Simulation summary

| formula | space group | system | theory | remark | result | experiment |
|---|---|---|---|---|---|---|
| MgZnSi2O6 | No. 26 | - | SevenNet-l3i5+D3(BJ) (machine-learned potential) | - | lowest optical-branch frequency at the BZ center (negative for an imaginary mode) 138.4 1/cm | - |
| Sc2GeSiO7 | No. 8 | - | rigid-ion Morse (force field) | - | lowest optical-branch frequency at the BZ center (negative for an imaginary mode) 109.5 1/cm | - |
| zirconium platinum sulfide (ZrPtS4) | No. 10 | [010], [001] shear strain component = +2.25% | PBE+D3(BJ) | - | mean nearest-neighbour (NN) spacing 2.448 Å; min. Zr–1NN distance 2.545 Å; distance from Zr to its farthest first-shell neighbor 2.561 Å | - |
| potassium lithium tantalum oxide (KLiTa2O6) | No. 155 | at 4 GPa | PBEsol | - | dilatation ΔV/V -2.818 % | - |
| sodium tin molybdenum oxide (Na2SnMoO6) | No. 148 | - | PBE | - | hole effective mass m_h* harmonically averaged over directions 3.047 m0; isotropic shear modulus μ (Hill approximation) 51.14 GPa; Hill-averaged Young's modulus 135.2 GPa; single-crystal elastic constant C11 230.5 GPa; single-crystal elastic constant C12 81.79 GPa | - |
| lithium magnesium manganese oxide (LiMg2Mn3O8) | No. 160 | -1.2% biaxial strain parallel to (0001) | CHGNet 0.3.0 (machine-learned potential) | - | mean atomic volume 10.5 A^3/atom | - |
| LaCrO2S | No. 123 | - | PBE | not the ground state | theoretical density 5.744 g/cm^3; mean nearest-neighbour (NN) spacing 2.230 Å; cell length a 4.019 Å; c 4.564 Å; mean distance between the chromium site and the 4 closest atoms 2.009 Å | - |
| gallium aluminum arsenide (Ga2AlAs3) | No. 8 | - | PW91 | doubtful: it includes the strain energy of another functional's geometry | total energy with respect to the Cm configuration with 50% unlike-atom pairs -0.915 meV/atom | - |
| Ta2Si2CGe3 | No. 35 | - | PBE | doubtful: the cell's symmetry or starting geometry may have kept it from a lower structure | DOS within ~0.4 eV of E_F 0.456 states/eV per atom | - |
| PtNi3Ge4 | Cmmm | - | PBEsol | - | enthalpy of formation -0.12 eV atom⁻¹ | - |
| MgSiS3 | - | sheet | LDA | - | enthalpy of formation -0.67 eV atom⁻¹ | - |
| Mg2GeO2S2 | No. 8 | +2.4% biaxial strain parallel to (001) | PBEsol | - | hole effective mass m_h* harmonically averaged over directions 0.697 m0; ΔE vs. the undeformed cell 7.137 meV/atom; average in-plane stress (σ_xx + σ_yy)/2 (tensile > 0) 3.146 GPa | - |
| tantalum nitride (Ta3N5) | No. 44 | -1.5% biaxial strain parallel to (001) | HSE06@PBE | - | computed bandgap 2.39 eV | - |
| magnesium cadmium zinc sulfide (MgCdZn2S4) | No. 156 | uniaxially strained by +0.75% along [11-20] | PBE | - | strain averaged over the two transverse directions -0.249 % | - |
| Zn4SSeTe2 | No. 160 | - | PBEsol | - | electron effective mass m* 0.09 m0 | - |
| magnesium copper oxide (Mg5CuO6) | No. 12 | - | PBE | - | mean distance between the copper site and the 6 closest atoms 2.158 Å | - |
| thortveitite-type Mn2P2O7 | No. 12 | -0.5% biaxial strain parallel to (100) | SevenNet-0 (machine-learned potential) | - | ΔE vs. the undeformed cell 0.325 meV/atom; average in-plane stress (σ_xx + σ_yy)/2 (tensile > 0) -0.871 GPa | - |
| indium aluminum selenide (InAlSe2) | No. 8 | uniaxial ε_[100] = +2%, ε_⊥ = 0 | PBE+D3(BJ) | - | hole effective mass m_h* harmonically averaged over directions 0.337 m0; ΔE vs. the undeformed cell 3.491 meV/atom; uniaxial normal stress (compression negative) 2.323 GPa | - |
| InGaAl2P4 | Cm | - | GFN1-xTB (tight binding) | - | mean atomic volume 22.7 A^3/atom | - |
| intermetallic TiCo | No. 221 | -4.5% biaxial strain parallel to (001) | PBEsol | doubtful | mean atomic volume 12.3 A^3/atom | - |
| AgNbO3 | P4/mbm | +2% biaxial strain in the (001) plane | PBEsol | - | computed minimum vertical band gap 0.929 eV | unstrained AgNbO3 (Pbcm): band gap = 2.8 eV (polycrystal, UV-vis absorption) |
| zinc-blende ZnSe | No. 216 | - | PBE | without LO-TO splitting | maximum zone-center phonon frequency (no LO-TO splitting) 195 1/cm | highest zone-centre phonon = 205 cm⁻¹ (zinc blende, powder, 300 K, Raman scattering) |
| hafnium iron germanide (HfFe6Ge6) | No. 191 | - | TPSS | - | total magnetic moment per atom 0.90 μ_B/atom | - |
| scandium gallium aluminum nitride (ScGaAl2N4) | No. 111 | - | PBE | - | mean atomic volume 11.9 A^3/atom | - |